Computed values

orthorhombic CuTaS₃ (Pnma), biaxially strained by +1% in the (001) plane by MACE-MPA-0 (machine-learned potential) -> mean atomic volume 20.9 Å^3/atom; vs experimental value: unstrained CuTaS3 (Pnma): volume 19.80 Å³/atom (diffraction)